* Ag2 In2 S1 Te3 (C2), pressure: 1.5 GPa: sX-LDA calculated min. direct gap 0.986 eV
* HfSnO₄ (hafnium tin oxide) (I4₁/amd): r²SCAN+D3(BJ) calculated min. direct gap 3.202 eV
* Cu2ZnGeSe4 (I-4): B1WC calculated min. direct gap 1.102 eV; vs expt.: band gap 1.38 eV (powder, diffuse reflectance)
* Al4PAs3 (Amm2), at 6 GPa: SCAN0 calculated min. direct gap 2.853 eV
* ordered In₀.₄Ga₀.₆Sb (I-4m2): HISS+SOC calculated min. direct gap 0.450 eV; vs expt.: In0.4Ga0.6Sb (alloy, F-43m): band gap 0.4 eV (polycrystal, 300 K, electrical and optical)
* B1 Ca1 N2 Na1 (I-4m2): DFT (LDA) calculated min. direct gap 2.026 eV
* wurtzite CdSe (P63mc): DD-r²SCANH calculated min. direct gap 1.674 eV; vs expt.: band gap 1.7 eV (300 K)
* ScInGa₂N₄ (scandium indium gallium nitride) (R-3m), +1.2% biaxial strain parallel to (0001): DFT (r2SCAN) calculated min. direct gap 2.183 eV
* InP (indium phosphide) (P4₂/mnm): DD-RSH-CAM calculated min. direct gap 1.393 eV; vs expt.: InP (F-43m): band gap 1.3 eV (p-type)
* Al4 As2 Ga1 Sb3 (I-4m2): hybrid DFT (HSE06) calculated min. direct gap 1.619 eV
* BaCu₂S₂ (barium copper sulfide) (I4₁/amd): TASK calculated min. direct gap 2.392 eV; vs expt.: BaCu2S2 (α, Pnma): band gap 2.3 eV
* K₃VO₄ (potassium vanadium oxide) (I-42m), -2% biaxial strain parallel to (001): hybrid DFT (HSE06) calculated min. direct gap 5.247 eV
* Na2Ga2SeTe3 (C2): PBE0+SOC calculated min. direct gap 2.882 eV
* Cd7S4TeSe2 (Cm): hybrid DFT (HSE06) calculated min. direct gap 1.228 eV
* InGaAlN₃ (indium gallium aluminum nitride) (P3m1), pressure: 5 GPa: hybrid DFT (HSE06) calculated min. direct gap 2.050 eV
* LiYF₄ (lithium yttrium fluoride) (P4/mmm): evGW0@PBEsol calculated min. direct gap 11.52 eV; vs expt.: LiYF4 (scheelite, I41/a): band gap 10.3 eV (single crystal)
* SrPdTe (F-43m): hybrid DFT (HSE06) calculated min. direct gap 0.956 eV
* SrV2O6 (C2/m), +2.4% biaxial strain in the (010) plane, other dimensions held: hybrid DFT (HSE06) calculated min. direct gap 4.360 eV
* HgPSeS2 (C2/m): r²SCAN+D3(BJ) calculated min. direct gap 1.240 eV
* Br2 F1 La1 (P6₃/mmc), with the lattice vectors of LaFI₂: DFT (LDA) calculated min. direct gap 3.662 eV
* In7 P1 Sb6 (I-4m2): hybrid DFT (HSE06) calculated min. direct gap 0.292 eV
* chalcopyrite ZnGeAs₂ (I-42d), -2% axial strain in the [100] direction: DD-r²SCANH calculated min. direct gap 0.916 eV; vs expt.: unstrained ZnGeAs2 (I-42d): band gap 1.15 eV
* 2H-SnS₂ (P-3m1), +2.4% shear, axes [0001] and [11-20]: DD-r²SCANH calculated min. direct gap 2.988 eV; vs expt.: unstrained SnS2 (P-3m1): smallest direct gap 2.88 eV (optical measurement)
* ordered Sr₀.₇₅Ca₀.₂₅O (Pm-3m), -1% axial strain in the [001] direction: LAK calculated min. direct gap 3.815 eV